Experiment gives AgSbO3 (Fd-3m) a volume of 13.44 Å³/atom (298 K, diffraction).
Task: estimate the DFT-r2SCAN result for ilmenite-type silver antimonate.
Answer: V/N 13.8 Å^3/atom

Task: estimate the r²SCAN+U result for FeAl₂Rh₃O₉ [P6₃/mmc, #194].
Answer: V/N 10.2 Å^3/atom

Task: estimate the r²SCAN+rVV10 result for AlBSF₄ [C2, #5] (nonmagnetic calculation).
Answer: V/N 12.7 Å^3/atom

Q: What does DFT-HSE06 give for Lu2Cr6MoN9 [R-3]?
A: The V/N is 9.9 Å^3/atom.